First-principles data

Calculations on Y4InSe3 [#139] with HSE yield a calculated electronic band gap of 0.00 eV. Calculations on CaPdAuGa2 [#129] with HSE yield a calculated electronic band gap of 0.00 eV. Calculations on TlCdSbCl6 [#149] with HSE yield a calculated electronic band gap of 3.90 eV. Calculations on a (100)-oriented surface of Cd2SnGeP4 [#82] (slab thickness = 5.8 Å) with HSE yield a calculated electronic band gap of 1.45 eV. Calculations on a (001)-oriented surface of Zr2IrP [#11] (slab thickness = 14.1 Å) with DFT-LDA yield a calculated electronic band gap of 0.00 eV. Calculations on Ti3Nb2 [#139] with OFR2 yield a calculated electronic band gap of 0.00 eV. Calculations on orthorhombic CuGeO3 with rMS-RPBEl (remark: not the ground state) yield a calculated electronic band gap of 0.00 eV. In experiments on it, the band gap is 3.5 eV (orthorhombic chain germanate, optical absorption). With r²SCAN, we obtain for the (110) surface of CdHgTe2 [I-42d] (9.2 Å film) a calculated electronic band gap of 1.31 eV. Calculations on VW5Mo6 [#71] with HISS yield a calculated electronic band gap of 0.00 eV. With HSE, we obtain for a (001) film of Ca2PtAs2 (ca. 10 Å thick, in the ordered crystal's own setting, outermost As sites occupied by Bi) a calculated electronic band gap of 0.00 eV. Calculations on the (100) surface of RbSiH3 [P21/m] (13.8 Å film) with HSE yield a calculated electronic band gap of 3.29 eV. With HSE, we obtain for Y4Po3Te [#221] a calculated electronic band gap of 0.00 eV. With SOGGA, we obtain for a (100)-oriented surface of La2Ir2Pt2P3 [#119] (slab thickness = 4.1 Å) a calculated electronic band gap of 0.00 eV. Calculations on a (010)-oriented surface of Y2ScZr3N6 [#12] (slab thickness = 9.8 Å) with HSE yield a calculated electronic band gap of 0.00 eV. Calculations on Bi2S3 [#159] with HSE yield a calculated electronic band gap of 1.15 eV. As measured, Bi2S3 (Pnma) has a band gap of 1.3 eV (298 K). With HSEsol, we obtain for a (101)-oriented surface of Ba3Ti2O6 [#139] (slab thickness = 3.9 Å) a calculated electronic band gap of 0.00 eV.